Simulation summary

When Ta3Ba2TlO10 [P4/mmm, tetragonal] is calculated with HSE06, the calculated smallest valence-to-conduction band separation at the same k-point is 3.85 eV. We ran HSE06 on SnNaF3 [R3c, rhombohedral] and found that its calculated smallest valence-to-conduction band separation at the same k-point is 5.18 eV. When Sn2Mg2ScLi [P-4m2, tetragonal] is calculated with HSE06, the calculated smallest valence-to-conduction band separation at the same k-point is 1.69 eV. We ran HSE06 on TiNbS6 [Pm] and found that its calculated smallest valence-to-conduction band separation at the same k-point is 1.11 eV. We ran HSE06 on ScCuO2 [R-3m, rhombohedral] and found that its calculated smallest valence-to-conduction band separation at the same k-point is 3.62 eV, its mass per unit volume is 5.32 g/cc and its ΔE vs. competing phases is 264 meV/atom. When it is measured, the optical gap is 3.88 eV (3-layer polytype, powder, UV-vis absorption spectra). We ran HSE06 on DySbOS2 [Pmn2_1, orthorhombic] (remark: 4f levels left out) and found that its calculated smallest valence-to-conduction band separation at the same k-point is 0.47 eV. We ran HSE06 on SnCuSbSe3 [Pmn2_1, orthorhombic] and found that its calculated smallest valence-to-conduction band separation at the same k-point is 0.93 eV. When Bi2BrF7 [Imm2, orthorhombic] is calculated with r2SCAN+rVV10, the calculated smallest valence-to-conduction band separation at the same k-point is 2.81 eV. We ran r2SCAN+U on CrLi3O4 [P2/c, monoclinic] and found that its calculated smallest valence-to-conduction band separation at the same k-point is 0.27 eV. When Cu2CoAlO4 [P2/m] is calculated with HSE06, the calculated smallest valence-to-conduction band separation at the same k-point is 2.81 eV. We ran HSE06 on RbBrO3 [R3m, rhombohedral] and found that its calculated smallest valence-to-conduction band separation at the same k-point is 5.40 eV. When Ag2ZnI4 [Pmn21] is calculated with HSE06, the calculated smallest valence-to-conduction band separation at the same k-point is 3.20 eV. We ran HSE06 on In4S5 [Pm, monoclinic] and found that its calculated smallest valence-to-conduction band separation at the same k-point is 2.41 eV, its mass per unit volume is 3.45 g/cc and its ΔE vs. competing phases is 32 meV/atom. When ZrPbO3 [R-3, rhombohedral] is calculated with HSE06, the calculated smallest valence-to-conduction band separation at the same k-point is 4.76 eV. We ran r2SCAN on Ni2PrNaO6 [R32, rhombohedral] (remark: 4f levels left out) and found that its calculated smallest valence-to-conduction band separation at the same k-point is 0.14 eV. We ran HSE06 on TlAsO3 [P-31m, trigonal] and found that its calculated smallest valence-to-conduction band separation at the same k-point is 4.52 eV, its mass per unit volume is 5.12 g/cc and its ΔE vs. competing phases is -38 meV/atom. We ran HSE06 on ScSF [C2/m, monoclinic] and found that its calculated smallest valence-to-conduction band separation at the same k-point is 2.88 eV. When Mg2CoH5 [I4mm] is calculated with HSE06, the calculated smallest valence-to-conduction band separation at the same k-point is 2.65 eV. We ran HSE06 on In3ICl2 [Cmcm, orthorhombic] and found that its calculated smallest valence-to-conduction band separation at the same k-point is 1.79 eV. We ran HSE06 on GaAsO4 [P-43n, cubic] and found that its calculated smallest valence-to-conduction band separation at the same k-point is 5.78 eV, its mass per unit volume is 2.77 g/cc and its ΔE vs. competing phases is 15 meV/atom. In experiments on GaAsO4 (hexagonal, P3121), the density is 4.2 g/cm³ (calculated from X-ray cell). We ran HSE06 on TeOF2 [Cmcm, orthorhombic] and found that its calculated smallest valence-to-conduction band separation at the same k-point is 5.04 eV. We ran r2SCAN+rVV10 on KIO2F2 [Pca2_1, orthorhombic] and found that its calculated smallest valence-to-conduction band separation at the same k-point is 4.80 eV. When BaCaNH [R3m] is calculated with PBE0, the calculated smallest valence-to-conduction band separation at the same k-point is 3.54 eV and the mass per unit volume is 4.07 g/cc. We ran HSE06 on artroeite (PbAlO2H2F3) and found that its calculated smallest valence-to-conduction band separation at the same k-point is 6.13 eV. We ran HSE06 on In(H2PO2)3 [R-3] and found that its calculated smallest valence-to-conduction band separation at the same k-point is 6.64 eV. When WMgSr2N4 [I-4, tetragonal] is calculated with HSE06, the calculated smallest valence-to-conduction band separation at the same k-point is 3.78 eV. We ran HSE06 on KCrSnS4 [Pm] and found that its calculated smallest valence-to-conduction band separation at the same k-point is 2.37 eV. We ran HSE06 on TlP2N3F2 [Fdd2] and found that its calculated smallest valence-to-conduction band separation at the same k-point is 5.39 eV. We ran HSE06 on Zn2GeSe4 [I-4] and found that its calculated smallest valence-to-conduction band separation at the same k-point is 2.02 eV. We ran HSE06 on WSnO4 [P2_1/c, monoclinic] and found that its calculated smallest valence-to-conduction band separation at the same k-point is 3.17 eV. When WSnO4 (β, P213) is measured, the band gap is 2.7 eV (approximate). When In2AgPS2 [I-4m2, tetragonal] is calculated with HSE06, the calculated smallest valence-to-conduction band separation at the same k-point is 1.19 eV. When WNbLiO6 [R3, rhombohedral] is calculated with HSE06, the calculated smallest valence-to-conduction band separation at the same k-point is 4.50 eV.